Benchmark for CdFe2Sb2P6O24 (R-3)

Lattice constant a
- expt.: 8.313 Å (295 K, powder X-ray diffraction)
- calculated, DFT-PBE: 8.473 Å

Lattice constant c
- expt.: 21.996 Å (295 K, powder X-ray diffraction)
- calculated, DFT-PBE: 22.28 Å